We ran DFT-PBEsol on a (10-10) slab of rhombohedral PtNi3 (space group R-3m) (6.0 Å film) and found that its work function is 5.12 eV.
We ran DFT-r2SCAN on a (001) slab of alpha-cristobalite SiO2 (7.0 Å film) and found that its computed smallest direct gap is 4.268 eV. When bulk SiO2 (P42/mnm) is measured, the optical gap is 8.75 eV (single crystal, 290 K, optical absorption threshold).
We ran DFT-HSE06 on a (100) slab of monoclinic Ag8Sn3 (space group C2/m) (9.1 Å film) (remark: doubtful) and found that its density of states within about 0.2 eV of the Fermi level is 0.299 states/eV per atom.
When hexagonal SrCu3Si2 (space group P63/mmc) is calculated with HISS, the computed band gap is 0.00 eV.
We ran SevenNet-l3i5+D3(BJ) (machine-learned potential) on a chlorine substitutional on sulfur (site 3 of 3) in orthorhombic WMoS3Se (space group Pmc21) (1 in 12) and found that its substitution energy is 0.23 eV.
We ran PET-OMat-S (machine-learned potential) on orthorhombic Ga6Al2PNAs6 (space group Amm2) and found that its formation energy is -0.36 eV per atom.
When a (001) slab of orthorhombic FeCoNi (space group Pnma) (14.9 Å film) is calculated with HISS, the density of states within about 0.2 eV of the Fermi level is 0.162 states/eV per atom, the spin polarisation near the Fermi level is 20.06 % and the largest spin moment on one atom is 3.312 μB.
We ran OFR2 on Mn5Te4 (space group I4/m) and found that its computed band gap is 0.00 eV.
When rhombohedral HgAl2SnO6 (space group R-3) is calculated with DFT-HSE06, the mean electron effective mass is 0.34 electron masses.
We ran DFT-r2SCAN on monoclinic CuGaTeS (space group Cc) and found that its volume is 22.6 Å³ per atom.
When monoclinic VSn2PtS7Te (space group Cm) is calculated with DFT-r2SCAN, the formation energy is -0.50 eV per atom.
When a (11-20) slab of rhombohedral Au2SnSb (space group R-3m) (8.1 Å film) is calculated with DFT (LDA), the work function is 4.54 eV.